α-Sr3(PO4)2 in R-3m by r2SCAN+U ΔSCF, scaled to measurement -> estimated lowest 4f→5d absorption energy of Ce³⁺ 4.33 eV
Zr2Ge in I4/mcm, (332) surface by LDA -> surface energy σ 2.18 J m⁻²
SrAg2SiS4 in I222, no. 23 by HSE06 -> theoretical smallest direct band-gap energy E_g,dir 2.14 eV
CuF in Fm-3m, no. 225, without spin polarization by PBE0 -> theoretical bandgap 0.94 eV
bixbyite In2O3 by G₀W₀@r2SCAN -> theoretical difference between the direct and fundamental G0W0 band gaps without excitonic effects 0.00 eV
Pd4Au3Al(116) slab in I4/mmm, no. 139 by r2SCAN -> surface energy σ 1.38 J m⁻²
URh2Sn in Pnma, no. 62 by r2SCAN -> crystal density 12.32 g/cc, formation energy with respect to competing phases -35 meV/atom, E_coh per atom 5.57 eV atom⁻¹, total DOS at the Fermi energy 0.51 per eV per atom
TmRu in Pm-3m, no. 221 by r2SCAN -> formation energy -0.48 eV atom⁻¹
Zr31NbGa16 in Fmm2, no. 42 by r2SCAN -> crystal density 6.90 g/cc, formation energy with respect to competing phases 3 meV/atom, E_coh per atom 5.27 eV atom⁻¹, total DOS at the Fermi energy 0.79 per eV per atom
V4Ni2P3 in Amm2, no. 38 by r2SCAN -> lowest antisite pair formation energy 0.55 eV
TaNi2 in I4/mmm, (103) surface, no spin by r2SCAN -> electron work function 4.66 eV
Ag3BiTe4 in R3m by r2SCAN+rVV10 -> volume per atom 31.0 Å³ per atom
MoFe2 Laves phase by r2SCAN -> particle elongation (Gibbs–Wulff construction) 1.01, flatness of the crystal's equilibrium form 1, fraction of the Wulff shape covered by the predominant {hkl} family 27 %, area-averaged γ of the equilibrium crystal shape (ECS) 2.68 J m⁻², energy of formation for a particle 5 nanometres in size 0.409 eV atom⁻¹, sphericity of the equilibrium crystal shape 0.98
Sc6MgRu5 in Immm, no. 71 by r2SCAN -> volume per atom 17.0 Å³ per atom
Ta2VO6 in P42/mnm, no. 136 by r2SCAN -> volume per atom 11.5 Å³ per atom [experiment: volume 11.05 Å³/atom (diffraction)]
Li2Zn5Si5O16 in P1 by r2SCAN+U -> magnetic moment per atom 0.00 μ_B/atom
NiCuSb2(0001) slab in P-3m1, no. 164, slab: large by the study of adsorption in BEEF-vdW (on RPBE's structures) -> BEEF-vdW ensemble uncertainty in the Cl adsorption energy 0.09 eV, BEEF-vdW uncertainty in the adsorption energy of OH 0.09 eV, BEEF-vdW ensemble uncertainty in the adsorption energy difference between Cl and OH 0.10 eV
Hf2Al5Ge in P4/mmm, no. 123 by r2SCAN -> volume per atom 16.9 Å³ per atom
B2 CoGa in Pm-3m by r2SCAN -> maximum local magnetic moment 0.72 Bohr magnetons, saturation magnetisation μ_0M_s 0.00 T, magnitude of the spin polarisation P at the Fermi energy 0.00 %, min(E_non-FM) − E_FM -39 meV per magnetic atom
Cd5TeSe4 in P3m1, no. 156, start: r²SCAN by GW (G₀W₀@r2SCAN) -> theoretical bandgap 1.04 eV [experiment: CdSe0.8Te0.2 (alloy, P63mc): band gap 1.56 eV (film, optical absorption)]
Ce4Ni3Ga16 in P4/mmm, no. 123 by r2SCAN -> maximum local magnetic moment 0.80 Bohr magnetons, saturation magnetisation μ_0M_s 0.00 T, magnitude of the spin polarisation P at the Fermi energy 0.00 %, min(E_non-FM) − E_FM -16 meV per magnetic atom
Sr16Ni15MnO48 in Cm, no. 8 by r2SCAN+U -> modulus of elasticity in shear 50 GPa, E-modulus 129 GPa
Co2AlSi2(0001) slab in P-3m1, no. 164 by RPBE -> RPBE ΔE_ads(*H) 0.011 eV, RPBE adsorption energy of CO -0.60 eV, RPBE ΔΔE_ads (H − CO) 0.61 eV
Sc20O19 in I4/m, no. 87 by RPBE -> RPBE ΔE_ads(*H) -0.54 eV